DFT (PBEsol) gives monoclinic In2GeO2 (space group C2/c, monoclinic) a V/N of 19 Å^3/atom.
GFN1-xTB (tight binding) gives InGa3N4 (space group Amm2) (-1% biaxial strain in the (010) plane) a V/N of 14 Å^3/atom.
LAK gives fcc Pd a V/N of 16 Å^3/atom. In experiments on it, the volume is 14.71 Å³/atom (diffraction).
PET-OMat-S (machine-learned potential) predicts that cubic Ga3AlN4 (space group P-43m, cubic) (-1% (001) biaxial strain) has a V/N of 11 Å^3/atom.
DFT (PBE) gives CsPbI3 (space group Pm-3m) a V/N of 53 Å^3/atom. Experimentally, CsPbI3 (Pnma) has a volume of 44.39 Å³/atom (293 K, diffraction).
SevenNet-l3i5 (machine-learned potential) predicts that trigonal Fe3Co10Pd (space group P3m1, trigonal) has a V/N of 11 Å^3/atom.
r2SCAN+D3(BJ) predicts that W3ReS4Se4 (space group P3m1) (-2% biaxial strain in the (0001) plane) has a V/N of 19 Å^3/atom.
DFT-LDA gives cubic Cu4Zn4AsP3 (space group P-43m, cubic) (+1.5% (001) biaxial strain) a V/N of 15 Å^3/atom.
optB88-vdW gives orthorhombic AuBiF4 (space group Cmmm, orthorhombic) a V/N of 19 Å^3/atom.
DFT (PBE) predicts that cubic SrNbO3 (pressurized to 5 GPa) has a V/N of 13 Å^3/atom. Measurements on SrNbO3 (Pnma) at ambient pressure find a volume of 13.07 Å³/atom (diffraction).
DFT (PBEsol) predicts that rhombohedral PbHgSeTe (space group R3m, rhombohedral) has a V/N of 28 Å^3/atom.
DFT (PBE) predicts that orthorhombic CoNiAl2 (space group Pmm2, orthorhombic) (ε_[001] = +0.5%, uniaxial) has a V/N of 12 Å^3/atom.
DFT (PBEsol) gives tetragonal Sr2HfPbO6 (space group P4/mmm, tetragonal) a V/N of 14 Å^3/atom.
PET-OMat-S (machine-learned potential) gives orthorhombic VSnS4 (space group Cmmm, orthorhombic) (pressurized to 1 GPa) a V/N of 21 Å^3/atom.
DFT (PBE) predicts that NiAs-type VS has a V/N of 13 Å^3/atom. As measured, it has a volume of 14.21 Å³/atom (diffraction).
MACE-MPA-0 (machine-learned potential) predicts that tetragonal W2MoO9 (space group P4/mmm, tetragonal) has a V/N of 14 Å^3/atom.